DFT results

Q: What does HSE06 give for rhombohedral ScLa2 (10-10) in #155 (film thickness 5.3 Å)?
A: The calculated band-gap energy is 0.00 eV.

Q: What does HISS give for substitutional Pt on the Ni site (PtNi) in monoclinic NiC2N2S2 in #12 (substituted fraction x = 1/4)?
A: The calculated largest gap near EF is 3.167 eV, the calculated energy gap between occupied and unoccupied states is 3.167 eV, the total magnetic moment per cell is 6 μ_B and the maximum local spin moment is 1.647 μ_B.
In the lab, undoped NiC2N2S2 (C2/m) shows a band gap of 2.5 eV (powder, diffuse reflectance).